Simulation summary

r²SCAN predicts that Ti4Al2ON in P-3m1, #164 has a 300 K resistivity of 8-nm-wide square nanowires from r2SCAN, corrected for spin-orbit interaction where applicable of 50.0 uOhm cm, a Drude relaxation time at 300 K (r2SCAN, with any spin-orbit correction) of 11.4 fs, a ρph(77 K) from Ziman's formula (r2SCAN, with any SOC correction) of 3.05 uOhm cm, a plasma frequency (r2SCAN, with any SOC correction) of 3.04 eV, a d ln ρe-ph/dT at T = 300 K (r2SCAN, SOC-corrected where applicable) of 0.436 % per K and a maximum-to-minimum directional resistivity ratio from r2SCAN with any spin-orbit coupling correction of 2.47.
r²SCAN gives SrAg4Si2 (strontium silver silicide) in Cmmm, #65 a 300 K resistivity of 8-nm-wide square nanowires from r2SCAN, corrected for spin-orbit interaction where applicable of 20.9 uOhm cm, a Drude relaxation time at 300 K (r2SCAN, with any spin-orbit correction) of 9.7 fs, a ρph(77 K) from Ziman's formula (r2SCAN, with any SOC correction) of 2.43 uOhm cm, a r2SCAN plasma frequency of 5.89 eV, a d ln ρe-ph/dT at T = 300 K (r2SCAN, SOC-corrected where applicable) of 0.365 % per K and a maximum-to-minimum directional resistivity ratio from r2SCAN with any spin-orbit coupling correction of 1.48.
r²SCAN gives Ti2GaC MAX phase in P6_3/mmc, #194 a 300 K resistivity of 8-nm-wide square nanowires from r2SCAN, corrected for spin-orbit interaction where applicable of 19.3 uOhm cm, a Drude relaxation time at 300 K (r2SCAN, with any spin-orbit correction) of 22.3 fs, a ρph(77 K) from Ziman's formula (r2SCAN, with any SOC correction) of 1.55 uOhm cm, a plasma frequency (r2SCAN, with any SOC correction) of 3.87 eV, a phonon-limited TCR at 300 K of 0.419 % per K and a maximum-to-minimum directional resistivity ratio from r2SCAN with any spin-orbit coupling correction of 4.91.
r²SCAN predicts that Ti3GaC (titanium gallium carbide) in Cmcm, #63 has a 300 K resistivity of 8-nm-wide square nanowires from r2SCAN, corrected for spin-orbit interaction where applicable of 21.4 uOhm cm, a Drude relaxation time at 300 K (r2SCAN, with any spin-orbit correction) of 11.3 fs, a ρph(77 K) from Ziman's formula (r2SCAN, with any SOC correction) of 2.90 uOhm cm, a plasma frequency (r2SCAN, with any SOC correction) of 3.81 eV, a d ln ρe-ph/dT at T = 300 K (r2SCAN, SOC-corrected where applicable) of 0.408 % per K and a ratio of the resistivity along the least conductive direction to that along the most conductive of 4.13.
r²SCAN predicts that Ba5O4 (barium oxide) in I4/m, #87 has a 300 K resistivity of 8-nm-wide square nanowires from r2SCAN, corrected for spin-orbit interaction where applicable of 32.6 uOhm cm, a Drude relaxation time at 300 K (r2SCAN, with any spin-orbit correction) of 10.8 fs, a ρph(77 K) from Ziman's formula (r2SCAN, with any SOC correction) of 9.68 uOhm cm, a plasma frequency (r2SCAN, with any SOC correction) of 2.83 eV, a d ln ρe-ph/dT at T = 300 K (r2SCAN, SOC-corrected where applicable) of 0.360 % per K and a ratio of the resistivity along the least conductive direction to that along the most conductive of 4.59.
r²SCAN predicts that the Ti-Cu-Ga compound Ti3Cu4Ga4 in Immm, #71 (spin-orbit: if heavy) has a 300 K resistivity of 8-nm-wide square nanowires from r2SCAN, corrected for spin-orbit interaction where applicable of 50.0 uOhm cm.
r²SCAN gives InNbS2 in P-6m2 a 300 K resistivity of 8-nm-wide square nanowires from r2SCAN, corrected for spin-orbit interaction where applicable of 83.0 uOhm cm, a Drude relaxation time at 300 K (r2SCAN, with any spin-orbit correction) of 7.0 fs, a ρph(77 K) from Ziman's formula (r2SCAN, with any SOC correction) of 13.96 uOhm cm, a r2SCAN plasma frequency of 3.14 eV, a d ln ρe-ph/dT at T = 300 K (r2SCAN, SOC-corrected where applicable) of 0.358 % per K and a maximum-to-minimum directional resistivity ratio from r2SCAN with any spin-orbit coupling correction of 1.09.
r²SCAN gives MnP-type NiSi in Pnma, #62 a 300 K resistivity of 8-nm-wide square nanowires from r2SCAN, corrected for spin-orbit interaction where applicable of 16.8 uOhm cm, an electron momentum relaxation time at 300 K (Drude model) of 18.3 fs, a ρph(77 K) from Ziman's formula (r2SCAN, with any SOC correction) of 1.00 uOhm cm, a r2SCAN plasma frequency of 5.41 eV, a d ln ρe-ph/dT at T = 300 K (r2SCAN, SOC-corrected where applicable) of 0.392 % per K and a maximum-to-minimum directional resistivity ratio from r2SCAN with any spin-orbit coupling correction of 1.08. In the lab, NiSi (Pnma) shows a plasma energy of 3.8 eV (Drude fit to optical constants).
r²SCAN gives the Y-Ni-In compound YNiIn in P-62m, #189 a 300 K resistivity of 8-nm-wide square nanowires from r2SCAN, corrected for spin-orbit interaction where applicable of 31.3 uOhm cm, a Drude relaxation time at 300 K (r2SCAN, with any spin-orbit correction) of 7.3 fs, a ρph(77 K) from Ziman's formula (r2SCAN, with any SOC correction) of 8.57 uOhm cm, a plasma frequency (r2SCAN, with any SOC correction) of 3.77 eV, a d ln ρe-ph/dT at T = 300 K (r2SCAN, SOC-corrected where applicable) of 0.352 % per K and a maximum-to-minimum directional resistivity ratio from r2SCAN with any spin-orbit coupling correction of 2.60.
r²SCAN predicts that MgZr3O (magnesium zirconium oxide) in Cmcm, #63 has a 300 K resistivity of 8-nm-wide square nanowires from r2SCAN, corrected for spin-orbit interaction where applicable of 37.6 uOhm cm, a Drude relaxation time at 300 K (r2SCAN, with any spin-orbit correction) of 10.9 fs, a ρph(77 K) from Ziman's formula (r2SCAN, with any SOC correction) of 7.29 uOhm cm, a plasma frequency (r2SCAN, with any SOC correction) of 2.91 eV, a phonon-limited TCR at 300 K of 0.380 % per K and a maximum-to-minimum directional resistivity ratio from r2SCAN with any spin-orbit coupling correction of 4.80.
the Boltzmann equation for a metal (on r²SCAN's electron-phonon coupling, with PBEsol's spin-orbit correction) predicts that ZrSiTe in P4/nmm, #129 has a 300 K resistivity of 8-nm-wide square nanowires from r2SCAN, corrected for spin-orbit interaction where applicable of 42.4 uOhm cm, a Drude relaxation time at 300 K (r2SCAN, with any spin-orbit correction) of 23.2 fs, a ratio of the resistivity along the least conductive direction to that along the most conductive of 13.29 and a phonon-limited resistivity along the most conductive direction at 300 K of 16.89 uOhm cm.
r²SCAN gives YPd4As2 in P42/mnm a 300 K resistivity of 8-nm-wide square nanowires from r2SCAN, corrected for spin-orbit interaction where applicable of 38.6 uOhm cm, a Drude relaxation time at 300 K (r2SCAN, with any spin-orbit correction) of 6.9 fs, a ρph(77 K) from Ziman's formula (r2SCAN, with any SOC correction) of 10.18 uOhm cm, a plasma frequency (r2SCAN, with any SOC correction) of 3.73 eV, a d ln ρe-ph/dT at T = 300 K (r2SCAN, SOC-corrected where applicable) of 0.347 % per K and a maximum-to-minimum directional resistivity ratio from r2SCAN with any spin-orbit coupling correction of 2.39.
r²SCAN predicts that Zr3Nb2Ge3 (zirconium niobium germanide) in P6_3/mcm, #193 has a 300 K resistivity of 8-nm-wide square nanowires from r2SCAN, corrected for spin-orbit interaction where applicable of 40.8 uOhm cm, a Drude relaxation time at 300 K (r2SCAN, with any spin-orbit correction) of 10.8 fs, a phonon-limited electrical resistivity at 77 K from the Ziman formula of 9.09 uOhm cm, a plasma frequency (r2SCAN, with any SOC correction) of 2.71 eV, a d ln ρe-ph/dT at T = 300 K (r2SCAN, SOC-corrected where applicable) of 0.366 % per K and a maximum-to-minimum directional resistivity ratio from r2SCAN with any spin-orbit coupling correction of 3.31.
r²SCAN predicts that the Ca-Mg-Al compound CaMg8Al4 in I4/mmm, #139 has a 300 K resistivity of 8-nm-wide square nanowires from r2SCAN, corrected for spin-orbit interaction where applicable of 17.8 uOhm cm, a Drude relaxation time at 300 K (r2SCAN, with any spin-orbit correction) of 13.1 fs, a ρph(77 K) from Ziman's formula (r2SCAN, with any SOC correction) of 1.87 uOhm cm, a plasma frequency (r2SCAN, with any SOC correction) of 5.11 eV, a d ln ρe-ph/dT at T = 300 K (r2SCAN, SOC-corrected where applicable) of 0.376 % per K and a maximum-to-minimum directional resistivity ratio from r2SCAN with any spin-orbit coupling correction of 1.96.
r²SCAN predicts that rock-salt ZrN in Fm-3m, #225 (spin-orbit: if heavy) has a 300 K resistivity of 8-nm-wide square nanowires from r2SCAN, corrected for spin-orbit interaction where applicable of 20.8 uOhm cm.
r²SCAN predicts that LiTi4N5 (lithium titanium nitride) in I4/m, #87 (spin-orbit: if heavy) has a 300 K resistivity of 8-nm-wide square nanowires from r2SCAN, corrected for spin-orbit interaction where applicable of 29.9 uOhm cm and a weight resistivity due to phonon scattering (T = 300 K) of 143.1 μΩ cm g/cm³.
r²SCAN predicts that Ti6O (titanium oxide) in P-31m, #162 has a 300 K resistivity of 8-nm-wide square nanowires from r2SCAN, corrected for spin-orbit interaction where applicable of 49.5 uOhm cm, a Drude relaxation time at 300 K (r2SCAN, with any spin-orbit correction) of 10.7 fs, a ρph(77 K) from Ziman's formula (r2SCAN, with any SOC correction) of 8.12 uOhm cm, a plasma frequency (r2SCAN, with any SOC correction) of 2.62 eV, a d ln ρe-ph/dT at T = 300 K (r2SCAN, SOC-corrected where applicable) of 0.380 % per K and a ratio of the resistivity along the least conductive direction to that along the most conductive of 2.23.
r²SCAN gives LiSc3O4 (lithium scandium oxide) in Pm-3m, #221 a 300 K resistivity of 8-nm-wide square nanowires from r2SCAN, corrected for spin-orbit interaction where applicable of 25.3 uOhm cm, an electron momentum relaxation time at 300 K (Drude model) of 10.4 fs, a ρph(77 K) from Ziman's formula (r2SCAN, with any SOC correction) of 0.69 uOhm cm, a r2SCAN plasma frequency of 5.62 eV, a d ln ρe-ph/dT at T = 300 K (r2SCAN, SOC-corrected where applicable) of 0.460 % per K and a maximum-to-minimum directional resistivity ratio from r2SCAN with any spin-orbit coupling correction of 1.00.
r²SCAN gives CrB-type NbB in Cmcm a 300 K resistivity of 8-nm-wide square nanowires from r2SCAN, corrected for spin-orbit interaction where applicable of 24.0 uOhm cm, a Drude relaxation time at 300 K (r2SCAN, with any spin-orbit correction) of 21.0 fs, a ρph(77 K) from Ziman's formula (r2SCAN, with any SOC correction) of 0.62 uOhm cm, a plasma frequency (r2SCAN, with any SOC correction) of 4.90 eV, a d ln ρe-ph/dT at T = 300 K (r2SCAN, SOC-corrected where applicable) of 0.455 % per K and a maximum-to-minimum directional resistivity ratio from r2SCAN with any spin-orbit coupling correction of 1.53.
r²SCAN gives YSc2O4 (yttrium scandium oxide) in Cmcm, #63 a 300 K resistivity of 8-nm-wide square nanowires from r2SCAN, corrected for spin-orbit interaction where applicable of 36.1 uOhm cm, a Drude relaxation time at 300 K (r2SCAN, with any spin-orbit correction) of 10.6 fs, a ρph(77 K) from Ziman's formula (r2SCAN, with any SOC correction) of 4.41 uOhm cm, a plasma frequency (r2SCAN, with any SOC correction) of 2.85 eV, a phonon-limited TCR at 300 K of 0.440 % per K and a maximum-to-minimum directional resistivity ratio from r2SCAN with any spin-orbit coupling correction of 7.23.
r²SCAN gives the Sr-Ni-Al compound SrNiAl4 in Pmma, #51 a 300 K resistivity of 8-nm-wide square nanowires from r2SCAN, corrected for spin-orbit interaction where applicable of 39.1 uOhm cm, a Drude relaxation time at 300 K (r2SCAN, with any spin-orbit correction) of 17.9 fs, a ρph(77 K) from Ziman's formula (r2SCAN, with any SOC correction) of 3.18 uOhm cm, a plasma frequency (r2SCAN, with any SOC correction) of 3.28 eV, a d ln ρe-ph/dT at T = 300 K (r2SCAN, SOC-corrected where applicable) of 0.383 % per K and a maximum-to-minimum directional resistivity ratio from r2SCAN with any spin-orbit coupling correction of 1.42.
r²SCAN gives the Ba-Zn-Al compound BaZn3Al2 in P6/mmm, #191 (spin-orbit: if heavy) a 300 K resistivity of 8-nm-wide square nanowires from r2SCAN, corrected for spin-orbit interaction where applicable of 29.7 uOhm cm.
r²SCAN predicts that Zr3NbC4 in R-3m has a 300 K resistivity of 8-nm-wide square nanowires from r2SCAN, corrected for spin-orbit interaction where applicable of 59.2 uOhm cm, a Drude relaxation time at 300 K (r2SCAN, with any spin-orbit correction) of 7.4 fs, a ρph(77 K) from Ziman's formula (r2SCAN, with any SOC correction) of 3.65 uOhm cm, a plasma frequency (r2SCAN, with any SOC correction) of 4.24 eV, a d ln ρe-ph/dT at T = 300 K (r2SCAN, SOC-corrected where applicable) of 0.447 % per K and a ratio of the resistivity along the least conductive direction to that along the most conductive of 1.03.
r²SCAN predicts that Zr3GeN in Cmcm (spin-orbit: if heavy) has a 300 K resistivity of 8-nm-wide square nanowires from r2SCAN, corrected for spin-orbit interaction where applicable of 28.6 uOhm cm.